Simulation summary

[r2SCANh] CaSiN2 [Cmce]: E_form = -1.39 eV per atom
[DFT-r2SCAN] VHfGe(110) surface [I4/mmm]: work function Φ = 4.07 eV
[r2SCAN+U] V4CaO6 [P2_1/m]: magnetization M = 0.00 μB/atom
[r2SCAN+rVV10] Bi3Se2S2(111) surface [C2/m] (remark: perhaps lowered by a distortion): surface formation energy = 0.16 J m⁻²
[r2SCAN+rVV10] BiSbTe3 [R3m]: G = 19 GPa, E = 47 GPa
[DFT-r2SCAN] NiPtSn2 [P-3m1]: G = 53 GPa, E = 140 GPa
[diffusion Monte Carlo on cohesion (with LDA's fixed nodes, against r2SCAN)] Ca3SbBO3 [P63/mmc]: DMC correction to the cohesive energy = -0.14 eV per atom
[DFT-r2SCAN] orthorhombic Fe3B [Pnma], (210) surface: work function Φ = 3.74 eV
[DFT-r2SCAN] Fe4AlGe [C2/m], (31-2) surface: work function Φ = 4.56 eV
[r2SCAN+rVV10] Bi2Hg4Rb3(40-1) surface [C2/m]: work function Φ = 2.98 eV
[r2SCAN+rVV10] ordered TeBrCl(01-3) surface [P1]: surface formation energy = 0.15 J m⁻²
[r2SCAN+U+rVV10] Fe7Sb10O18Br8 [P-1] (remark: the magnetic order is undecided): magnetization M = 0.28 μB/atom
[DFT-r2SCAN] alpha-AlBaF5: incompressibility = 46 GPa
[DFT-r2SCAN] ordered MgSiAs0.5P1.5 [C2]: magnetization M = 0.00 μB/atom
[PBEsol+DMFT at 600 K with a fixed double counting] CuMn4Ti5 [P4/mmm]: spectral weight on magnetic ions normalised to the total at the poorer edge of the DMFT energy gap, assigned 0 if there is no gap or a broad band sets it = 0.00 %, mean persistent Mn moment (DMFT) = 0.50 Bohr magnetons
[derived from G0W0 from HSE06] zinc blende GaN [F-43m]: one-shot GW bandgap correction ΔEg on top of HSE06 = 0.65 eV
[DFT-r2SCAN] Pb8Te [I4/mmm]: volumetric mass density = 10.56 g/cm^3, formation energy with respect to competing phases = 105 meV/atom, cohesive energy (E_coh) = 2.76 eV per atom, N(EF) = 0.53 per eV per atom
[DFT-r2SCAN] CdAg2SiTe4 [I-42m]: G = 15 GPa, E = 39 GPa
[DFT-r2SCAN] MnScGe [P-62m]: maximum magnetic moment on an individual atom = 3.55 Bohr magnetons, saturation magnetization = 0.00 T, magnitude of the spin polarization at the Fermi level = 0.00 %, energy of the lowest non-ferromagnetic order relative to the ferromagnetic state = -54 meV per magnetic atom
[DFT-r2SCAN] Li2Pt [P6/mmm]: volume = 13.3 Å3/atom; vs experiment: volume = 13.46 Å³/atom (diffraction)
[DFT-r2SCAN] PtAs2(111) surface [C2/c]: surface formation energy = 1.12 J m⁻²
[DFT-r2SCAN] ReZnSr2O6 [I4/m]: volume = 12.4 Å3/atom; vs experiment: volume = 12.46 Å³/atom (diffraction)
[DFT-r2SCAN] RhMn2 [Cmcm]: incompressibility = 134 GPa
[DFT-r2SCAN] TlSr2SbO6 [R-3], (0001) surface: surface formation energy = 1.19 J m⁻²
[the RPA on formation and cohesion (on r2SCAN's orbitals)] Zn5Co3 [Cmmm] (remark: from ferromagnetic hcp Co): ACFDT-RPA formation energy = 0.12 eV per atom
[r2SCAN+rVV10] GeSb4Se4(10-12) surface [P-3m1]: surface formation energy = 0.48 J m⁻²
[DFT-r2SCAN] Mo3B2(111) surface [P4/mbm]: surface formation energy = 3.08 J m⁻²
[derived from DFT (r2SCAN)] Ag4As2O5 [Pnna]: band gap of the r2SCAN starting point for G0W0 = 2.13 eV
[DFT-r2SCAN] NiLaSi [I4_1md]: volume = 20.4 Å3/atom
[DFT-HSE06] AlSiTe [R-3m]: calculated minimum direct energy gap = 1.93 eV, calculated Eg^SOC = 1.44 eV
[r2SCAN+U] MnZnS2 [P3m1]: G = 25 GPa, E = 66 GPa
[DFT-PBEsol] In2RhNd [Cmcm]: E_form = -0.63 eV per atom